DFT results

orthorhombic CaSrTi2O6 [No. 25], (001)-plane biaxial strain: -0.5%; DFT (PBE); length of lattice vector a 3.859 angstrom; length of lattice vector b 7.716 angstrom; unit cell dimension c 4.126 angstrom; mass per unit volume 4.317 g/cm3; ⟨d_NN⟩ 2.005 angstrom; min. O–1NN distance 1.802 angstrom
rhombohedral PbZnSeTe [No. 160]; DFT (PBEsol); electron band mass 0.42 m_0
hcp iridium [No. 194]; GFN1-xTB (tight binding); cell volume per atom 15 Å³ per atom [observed: Ir (Fm-3m): volume = 14.15 Å³/atom (diffraction)]
rhombohedral TiSiC2 [No. 160]; DFT (r2SCAN); electron band mass 0.74 m_0
cubic PdIn [No. 221], (001)-plane biaxial strain: +2%; PET-MAD-S 1.6 (machine-learned potential) (remark: without LO-TO splitting); highest optical phonon frequency at Γ 133 1/cm
Sn [Pm-3m]; DFT (PBEsol); cell volume per atom 28 Å³ per atom [observed: Sn (I41/amd): volume = 27.06 Å³/atom (298 K, diffraction)]
TlBr, sheet, +0.8% biaxial strain in its plane; HSE06@PBE; EA 2.3 eV
orthorhombic Hf3VO8 [No. 38]; DFT (PBE); mass per unit volume 9.091 g/cm3; ⟨d_NN⟩ 1.998 angstrom; length of lattice vector a 3.517 angstrom; length of lattice vector b 7.105 angstrom; unit cell dimension c 10.44 angstrom; average of the 4 shortest interatomic distances from the V site 1.949 angstrom